Computed values

| Compound | Space group | Case | expt. | Method | Remark | Result |
|---|---|---|---|---|---|---|
| hexagonal Zr4AlN3 | P6_3/mmc | neutral antisite aluminum on the nitrogen sublattice (site 2 of 2), 48-atom cell | - | LDA | - | density of states within about 0.4 eV of the Fermi level 0.289 states/eV per atom |
| monoclinic Hf3Zr2Ti2N7 | C2/m | - | - | r2SCAN+SOC | - | density of states within about 0.4 eV of the Fermi level 0.387 states/eV per atom |
| tetragonal TiNb2Ge2 | P4/mbm | neutral titanium-site vacancy, 30-atom cell | - | WC | - | density of states within about 0.4 eV of the Fermi level 0.490 states/eV per atom |
| tetragonal Sc5Bi4Te | I4/m | neutral oxygen interstitial defect, 30-atom cell | - | N12 | - | density of states within about 0.4 eV of the Fermi level 0.317 states/eV per atom |
| TaNb11 | - | (001)-oriented slab, about 15 Å thick | - | GGA-PBEsol | - | work function 3.66 eV |
| Fe4Co6Ni5Pd | P1 | - | - | GGA-PBEsol | - | mean distance from Pd to its 12 nearest neighbours 2.512 Å |
| orthorhombic LaFeSi2 | Cmcm | - | - | r²SCAN | - | formation energy -0.54 eV/atom |
| zincblende CdSe | F-43m | (110) surface, 10.8 Å film | CdSe (wurtzite, P63mc): electron affinity = 4.95 eV (300 K) | r2SCAN+rVV10 | - | electron affinity 4.35 eV |
| monoclinic Ca4Zn3Cu3Al2 | Pm | - | - | HSEsol | - | density of states within about 0.4 eV of the Fermi level 0.373 states/eV per atom |
| tetragonal NaAg2Cl3 | I4/mmm | (001) surface, 16.4 Å film | - | r²SCAN | - | ionization potential 5.83 eV |
| hexagonal CoNi7 | P-6m2 | neutral carbon interstitial defect, 24-atom cell | - | GGA-PBEsol | doubtful | net spin moment of the cell 15.66 μB |
| hexagonal BaNi3 | P6_3/mmc | strontium replacing barium, 1 in 8 | - | PET-OMAD-S (machine-learned potential) | - | substitution energy -0.11 eV |
| tetragonal ScZrTi2P2 | I4mm | arsenic replacing phosphorus (next to 4 Sc, 4 Ti and 1 Zr), 1 in 10 | - | r2SCAN+SOC | doubtful: it includes the strain energy of another functional's geometry | substitution energy 0.43 eV |
| trigonal Ru2Rh | P-3m1 | (10-11) surface, 9.2 Å film | - | LDA | - | work function 4.97 eV |
| trigonal ordered Cd0.75Hg0.25Te | P3m1 | (11-20) surface, 9.2 Å film | Cd0.75Hg0.25Te (alloy, F-43m): optical gap = 1.15 eV (film, electrodeposited as x = 0.72, annealed at 300 C with Hg loss, optical absorption) | GGA-PBEsol | - | calculated smallest direct gap 1.384 eV |
| Nb2CuC MAX phase | - | - | a = 3.153, c = 13.587 Å (powder, X-ray diffraction) | r²SCAN | - | lattice constant a 3.130 Å; lattice constant c 13.17 Å; density 7.769 g/cm³; mean distance to the nearest neighbour 2.321 Å; shortest distance between two atoms 2.177 Å |
| tetragonal Ir2CoZn | I-4m2 | (100) surface, 5.5 Å film | - | GGA-PBEsol | - | work function 5.26 eV |
| HfTiSe3Te | P21/m | Ta substituting for Ti, 1 in 4 | - | r2SCAN+D3(BJ) | - | density of states within about 0.4 eV of the Fermi level 0.401 states/eV per atom |
| trigonal Cd2Hg4S5Te | P3 | - | - | GGA-PBEsol | - | formation energy -0.29 eV/atom |
| tetragonal ordered In0.5Al0.5Bi | I-42d | (110) surface, 9.3 Å film | - | rev-vdW-DF2 | - | ionization potential 4.43 eV |
| orthorhombic SrCaZnPAs | Cmc2_1 | neutral antisite zinc on the phosphorus sublattice, 30-atom cell | - | r²SCAN | - | mean outward shift of the defect site's first shell of neighbours 0.049 Å; largest shift of a host atom 0.151 Å |
| hexagonal LaPdSi | P6_3/mmc | - | - | GGA-PBEsol | without LO-TO splitting | highest zone-center phonon 311 cm-1 |
| Fe4CoAl2 | R-3m | neutral Fe-on-Co antisite, 28-atom cell, from the pure elements | - | GGA-PBEsol | doubtful | formation energy 0.40 eV |
| Rh7In | Fm-3m | - | - | r²SCAN | - | density of states within about 0.4 eV of the Fermi level 1.026 states/eV per atom |